Calculated properties

- TiMo2Si3C6 in P3m1, no. 156: PET-OMat-S (machine-learned potential) formation energy 0.04 eV per atom
- InB3N3Sb in P3m1, no. 156: r2SCAN+rVV10 N(E) within ~0.2 eV of E_F 0.089 states/eV per atom
- InSH in Pm, -2% uniaxial strain along [001]: rev-vdW-DF2 cell volume per atom 22.6 A^3/atom
- Co6Fe3Al2In in Immm, -1.5% uniaxial strain along [100]: HSE06 calculated energy band gap 0.00 eV
- Nb3TaMo4 in P4/mmm: MS-PBEl (remark: doubtful: it includes the strain energy of another functional's geometry) formation energy -0.15 eV per atom
- N in P63/mmc, -1% biaxial strain in the (0001) plane: PBEsol+D3 (remark: doubtful) harmonic mean of the directional hole effective masses 3.436 mₑ
- BiO2 in C2/c, no. 15, +3% equibiaxial strain in (100): PBEsol calculated energy band gap 1.04 eV [experimental value: unstrained BiO2 (monoclinic, C2/c): optical gap = 2.0 eV (powder, UV-Vis diffuse reflectance)]
- Y6IrO12 in R-3, no. 148, uniaxial strain ε = +1.5% along [0001]: r2SCAN cell volume per atom 13.6 A^3/atom
- AgTe2O5 in C2/c, +0.8% biaxial strain in the (001) plane: EV93 N(E) within ~0.4 eV of E_F 0.255 states/eV per atom
- HgZn4SeTe4 in Cm, no. 8, under 1.5 GPa: HSE06 calculated min. direct gap 1.461 eV
- HgCN2 in P2_1/c, no. 14, -1.5% biaxial strain in (001), no Poisson relaxation: r2SCAN+rVV10 median optical transition energy E_med 6.531 eV
- AsSe in P21/c, at 6 GPa: r2SCAN+D3(BJ) cell volume per atom 21.8 A^3/atom [experimental value: AsSe (P21/c) at ambient pressure: volume = 26.63 Å³/atom (diffraction)]
- K2NaZrOF5 in I4mm: HSE06 mass density 3.108 g/cm^3, nearest-neighbor distance averaged over all atoms 2.226 Å, unit-cell parameter a 6.083 Å, cell parameter along the c axis 8.760 Å, mean distance between the Zr site and its first-shell neighbors 1.850 Å
- Ag2O in P4_2/mnm, no. 136: WC calculated energy band gap 0.00 eV [experimental value: Ag2O (Pn-3m): band gap = 1.2 eV (approximate value)]
- FeCo2Rh in C2/m, no. 12: r2SCAN (remark: doubtful: it includes the strain energy of another functional's geometry) structural energy difference relative to the I-4m2 form 13.20 meV atom⁻¹
- RbSc5Te8 in C2/m, no. 12, uniaxial strain ε = -1% along [100]: r2SCAN cell volume per atom 32.1 A^3/atom